DFT results

* Ta₄CAs₂N (space group P3̄m1, #164): r²SCAN net magnetization 0.00 μB per atom
* holmium lithium fluoride (space group P4/nbm, #125): r2SCAN+rVV10, harmonic lowest optical phonon frequency ω_opt(Γ) in r2SCAN (< 0 if imaginary) 100 cm⁻¹, highest Γ-point phonon frequency without LO-TO splitting (r2SCAN) 494 cm⁻¹, lowest phonon frequency at cell-doubling wave vectors from r2SCAN (negative values denote imaginary modes) 23 cm⁻¹, most negative vibrational frequency with the r2SCAN meta-GGA (0 if all frequencies are real) 0 cm⁻¹, r²SCAN maximum phonon frequency ω_max 615 cm⁻¹, centre of gravity of the r²SCAN vibrational density of states 294 cm⁻¹
* iron(III) arsenate (space group P2₁/c, #14): r2SCAN+U average volume per atom 9.8 A^3/atom; vs measured: FeAsO4 (Imma): volume = 13.14 Å³/atom (293 K, diffraction)
* Li₂MgZnP₂ (lithium magnesium zinc phosphide) (space group R3m, #160): HSE06 theoretical energy band gap 2.03 eV